1. alpha-Pb3V2O8 (space group C2): PET-OMAD-S (machine-learned potential) volume 14.9 Å³ per atom [lab value: Pb3V2O8 (R-3m): volume = 16.27 Å³/atom (diffraction)]
2. Hf7Nb2 (space group P-6m2, #187): PET-MAD-S 1.6 (machine-learned potential) lowest optical phonon at the zone centre (negative if imaginary) 54.00 cm⁻¹
3. In2SbF, 2D sheet: PBEsol (remark: doubtful) hole mass (harmonic mean over directions) 0.079 m_e
4. cubic BaF2 (space group Fm-3m): PBEsol Poisson's ratio (Hill average) 0.321, longitudinal speed of sound in a polycrystal 4.344 km/s, transverse speed of sound in a polycrystal 2.231 km/s, elastic Debye temperature 276.3 K [lab value: Poisson's ratio = 0.309 (298 K, adiabatic, Hill average of single-crystal elastic constants, ultrasonic), longitudinal speed of sound = 4.35 km/s (fluorite, polycrystal), transverse speed of sound = 2.284 km/s (fluorite, 298 K, Hill average, pulse superposition), Debye temperature = 282 K (cubic)]
5. ThSbS (space group P4/nmm): PBEsol shear modulus (Hill average) 49.28 GPa, Young's modulus (Hill average) 125.8 GPa, elastic constant C11 145.4 GPa, elastic constant C12 93.13 GPa, elastic constant C13 47.00 GPa, elastic constant C33 179.2 GPa
6. Ag (space group Fm-3m): revPBE density of states within about 0.2 eV of the Fermi level 0.276 states/eV per atom, mean Fermi velocity 14.07 10⁵ m/s, shear modulus (Hill average) 25.40 GPa, Young's modulus (Hill average) 68.96 GPa, elastic constant C11 95.35 GPa, elastic constant C12 73.11 GPa [lab value: shear modulus = 29 GPa (fcc), Young's modulus = 75.8 GPa (298 K), C11 = 124 GPa (single crystal, 300 K), C12 = 93.67 GPa (single crystal, 293 K, adiabatic)]
7. AlCu (space group P-6m2, #187), +1% [1-100] uniaxial strain: PBE mean transverse strain -0.329 %
8. HfVO4 (space group I-4m2, #119), starting from the I-4m2 structure: PBE net magnetic moment 0.17 μB per atom
9. ordered Sn0.5Ge0.5 (space group Pmm2, #25): r²SCAN (remark: doubtful) density of states within about 0.2 eV of the Fermi level 0.059 states/eV per atom
10. W3MoSe4Te4 (space group Pmm2, #25), -1.5% equibiaxial strain in (010): PBE0@PBE calculated band gap 1.72 eV
11. CoNi3Ge4 (space group Pm, #6), -2% [001] uniaxial strain: PBE density of states within about 0.2 eV of the Fermi level 0.342 states/eV per atom
12. ordered Ga0.5Al0.5As (space group P3m1, #156): PBE lowest optical phonon at the zone centre (negative if imaginary) 51.46 cm⁻¹
13. In2PN (space group P3m1, #156): MACE-MPA-0 (machine-learned potential) (remark: without LO-TO splitting) highest zone-center phonon frequency 473 cm⁻¹
14. PbZrO3 (lead zirconium oxide) (space group Cmcm, #63), +2.4% [100] uniaxial strain: PBEsol energy relative to the unstrained cell 5.442 meV/atom, uniaxial stress, positive in tension 5.272 GPa
15. ordered Ge0.75Si0.25 (space group P-4m2, #115), -1% equibiaxial strain in (100): Tersoff (force field) energy relative to the unstrained cell 2.578 meV/atom, mean in-plane stress, positive in tension -1.914 GPa
16. Ba3Mg2Hf3Sb10 (space group Amm2, #38): PBE density 7.211 g/cm³, mean distance to the nearest neighbour 3.004 Å, lattice constant a 6.563 Å, lattice constant b 16.60 Å, lattice constant c 9.360 Å, mean distance from the Hf site to its first shell of neighbours 3.221 Å
17. Cu2IrGa (space group Fm-3m, #225), at 10 GPa: PBE density of states within about 0.2 eV of the Fermi level 0.428 states/eV per atom, mean Fermi velocity 7.051 10⁵ m/s
18. ordered Mg0.5Zn0.5O (space group R-3m, #166): PBE0@PBE calculated smallest direct gap 5.251 eV [lab value: Mg0.5Zn0.5O (alloy, P63mc): band gap = 4.5 eV (film)]
19. ordered W0.25Mo0.75Te2 (space group Pmm2, #25), +1.6% equibiaxial strain in (010): rev-vdW-DF2 mean in-plane stress, positive in tension 2.286 GPa
20. LaTiO3 (lanthanum titanium trioxide) (space group P3m1, #156): r²SCAN volume 13.3 Å³ per atom [lab value: LaTiO3 (Pm-3m): volume = 12.05 Å³/atom (diffraction)]
21. HfZrGe2O8 (space group I-4): WC mean electron effective mass 0.79 electron masses
22. Ba2AlTaO6 (barium aluminum tantalate) (space group P4/mmm, #123), applied [100]–[001] shear of +3.6%: SevenNet-0+D3(BJ) (machine-learned potential) energy relative to the unstrained cell 5.905 meV/atom, shear stress 4.069 GPa
23. ordered Hf0.25Ti0.75O2 (space group Cmmm, #65), +2% [100] uniaxial strain: PBE (remark: doubtful) mean electron effective mass 0.89 electron masses
24. La3InO (space group Pm-3m, #221), keeping the Pr3InO lattice: r2SCAN+rVV10 bulk modulus 85 GPa
25. Pb2TiSnO6 (space group Pmm2, #25): PBE formation energy -1.82 eV per atom
26. MgCdSn2O6 (space group R3), -0.5% biaxial strain in the (0001) plane: PBEsol+D3 hole mass (harmonic mean over directions) 2.128 m_e
27. W3MoS2Se6 (space group Pm, #6), +3% [010] uniaxial strain: GFN1-xTB (tight binding) volume 18.9 Å³ per atom
28. PbZnSnSe4 (space group I-4, #82), -2% [001] uniaxial strain: r²SCAN volume 31.2 Å³ per atom
29. La2O2Te (space group I4/mmm): PBE0 calculated smallest direct gap 3.764 eV
30. Zn4S3Te (space group Cm): PBE+D3(BJ) (remark: without LO-TO splitting) highest zone-center phonon frequency 313 cm⁻¹
31. Si3Ge2Sn (space group P3m1, #156), +2.4% equibiaxial strain in (0001): PBEsol energy relative to the unstrained cell 12.73 meV/atom, mean in-plane stress, positive in tension 3.511 GPa
32. Ce2LaO3 (space group P-3m1): PBEsol formation energy -2.94 eV per atom